Calculated properties

* Ba2GaSbO6 (space group Fm-3m): GW (G0W0 from r2SCAN) calculated band gap 2.24 eV
* RaPbSe2 (space group R-3m): HISS calculated band gap 2.33 eV
* C$_{3}$Hf$_{2}$Nb (space group P-3m1): HSE06 density of states within about 0.2 eV of the Fermi level 0.202 states/eV per atom, shear modulus (Hill average) 219.0 GPa, Young's modulus (Hill average) 519.4 GPa, elastic constant C11 562.8 GPa, elastic constant C12 126.9 GPa, elastic constant C13 137.7 GPa
* CdMgSSe (space group R3m), -2.25% (0001) biaxial strain: PBEsol+D3 calculated band gap 1.28 eV
* MgPb$_{2}$SnTe$_{4}$ (space group R3m): PET-MAD-S 1.6 (machine-learned potential) (remark: without LO-TO splitting) highest zone-center phonon 203 cm⁻¹
* marcasite FeS$_{2}$, +0.75% (001) biaxial strain: r2SCAN lattice constant a 4.461 Å, lattice constant b 5.442 Å, lattice constant c 3.369 Å, density 4.872 g/cm³, mean distance to the nearest neighbour 2.226 Å, shortest distance from S to its first shell of neighbours 2.217 Å; vs lab value: FeS2 (marcasite, Pnnm): a = 4.447, b = 5.429, c = 3.385 Å (single crystal, 160 K, Pnnm setting, single-crystal X-ray diffraction, on the paper's own axes); unstrained FeS2 (marcasite, Pnnm): density 4.87 g/cm³ (298 K)
* Cd$_{2}$MgO$_{5}$Zn$_{2}$ (space group R3m): r2SCAN+rVV10 volume 13.3 Å³ per atom
* Hf2ZrSSe5 (space group Cm): r2SCAN+D3(BJ) formation energy -1.61 eV per atom
* CuPdSn$_{2}$ (space group Fm-3m): vdW-DF2 lowest optical phonon at the zone centre (negative if imaginary) 33.41 cm⁻¹
* rock salt MgSe (space group Fm-3m), uniaxial [111] strain of -3%: HSE06 calculated band gap 2.42 eV; vs lab value: unstrained MgSe (zinc blende, F-43m): band gap 4.05 eV (300 K)
* Ca$_{3}$KSr$_{2}$ (space group P4/mmm): PBEsol formation energy 0.07 eV per atom
* AgAuCl$_{4}$Zn (space group I-4): r2SCAN electron effective mass 0.37 electron masses
* GaInN$_{4}$Y$_{2}$ (space group R3m), uniaxial [11-20] strain of +1.2%: r2SCAN energy relative to the unstrained cell 0.858 meV/atom, uniaxial stress, positive in tension 1.420 GPa
* S$_{3}$Se$_{3}$Ti$_{2}$Zr (space group P3m1), constrained to the ZrSn$_{2}$S$_{3}$Se$_{3}$ lattice: rMS-RPBEl calculated smallest direct gap 0.335 eV
* Y3InN (space group Pm-3m), on the lattice of Sc3InN: PBEsol+SOC density of states within about 0.2 eV of the Fermi level 0.282 states/eV per atom
* GeTe$_{8}$V$_{4}$ (space group F-43m): PBEsol magnetic moment 0.33 μB per atom
* ScGa (space group Cmcm): r2SCAN (remark: doubtful: two programs disagree under PBEsol) mean distance to the nearest neighbour 2.698 Å, lattice constant a 4.049 Å, lattice constant b 10.17 Å, lattice constant c 3.869 Å; vs lab value: a = 4.022, b = 10.205, c = 3.895 Å (on the paper's own axes)
* FeNNi$_{2}$Pt (space group P4/mmm): r2SCAN (remark: not the ground state) density of states within about 0.4 eV of the Fermi level 0.756 states/eV per atom, spin polarisation near the Fermi level -19.40 %, largest spin moment on one atom 2.966 μB
* ordered Sc$_{0.5}$Al$_{0.5}$N (space group Pmmn), uniaxial [100] strain of +1.5%: r2SCAN longest distance from N to its first shell of neighbours 2.252 Å, mean transverse strain -0.270 %
* O$_{3}$Se (space group Pnna): r2SCAN+D3(BJ) mean electronic relative permittivity 4.707, long-wavelength refractive index (mean over directions) 2.170
* ordered AlSb$_{0.2}$As$_{0.8}$ (space group Immm): SevenNet-0 (machine-learned potential) volume 19.7 Å³ per atom
* PbYZr (space group P4/nmm): optB88-vdW density of states within about 0.2 eV of the Fermi level 0.777 states/eV per atom
* SrCdWMoO8 (space group I-4): HSE06+BSE binding energy of the lowest direct exciton 0.751 eV, refractive index at 589 nm with excitons 2.112
* Ag$_{3}$Pd$_{5}$ (space group Cmmm): PBEsol+DMFT largest lasting moment of a d shell in the paramagnet 0.065 μB, largest instantaneous moment of a d shell 0.637 μB, mass enhancement of the quasiparticles 1.104
* Bi$_{2}$SnZn (space group I-42d), uniaxial [001] strain of -1.5%: HISS energy relative to the unstrained cell 1.034 meV/atom, uniaxial stress, positive in tension -0.632 GPa
* AlMoNiTi (space group Cmm2): r2SCAN density 6.791 g/cm³, mean distance to the nearest neighbour 2.565 Å, lattice constant a 4.282 Å, lattice constant b 12.79 Å, lattice constant c 6.146 Å, mean distance from Ti to its 14 nearest neighbours 2.809 Å
* Hg$_{5}$MgSe$_{4}$Te$_{2}$ (space group P3m1), constrained to the MgCd$_{5}$Se$_{4}$Te$_{2}$ lattice: PBEsol calculated band gap 0.00 eV
* FMgO$_{2}$Sb (space group P2$_{1}$/m): rVV10 (remark: without LO-TO splitting) highest zone-center phonon 638 cm⁻¹
* InCu2Ga3O6 (space group C2/m): MACE-MPA-0 (machine-learned potential) formation energy -1.42 eV per atom
* SrYAlGa3 (space group R3m): SevenNet-l3i5 (machine-learned potential) bulk modulus 61 GPa
* RbMoF6 (space group R-3): LDA (remark: doubtful: it includes the strain energy of another functional's geometry) formation energy -2.86 eV per atom; vs lab value: formation enthalpy -2099 kJ/mol (298 K, alkaline hypochlorite hydrolysis calorimetry)
* zinc blende Si$_{0.5}$Ge$_{0.5}$, at a pressure of 3 GPa: PBEsol bulk modulus 94 GPa